When MnNi4 intermetallic (Cmmm) is calculated with r2SCAN, the volume is 11 Å³/atom.
Experimentally, CoAsS (Pca21) has a volume of 14.49 Å³/atom (diffraction). When CoAsS (Pmn2_1) is calculated with r2SCAN, the volume is 15 Å³/atom.
We ran r2SCAN on B2 IrAl (Pm-3m) and found that its volume is 13 Å³/atom.
We ran r²SCAN+rVV10 on AuCdCuSiTe4 (I-4) and found that its volume is 29 Å³/atom.
When PtSe (platinum selenide) (P4_2/mmc) is calculated with r2SCAN, the volume is 22 Å³/atom.
We ran HSE06 on Cd8TeSe7 (F-43m) and found that its volume is 30 Å³/atom.
Measurements on TmCoO3 (Pnma) find a volume of 10.13 Å³/atom (diffraction). We ran r²SCAN+rVV10 on TmCoO3 (Pnma) and found that its volume is 10 Å³/atom.
We ran r2SCAN on InTi4S8 (F-43m) and found that its volume is 20 Å³/atom.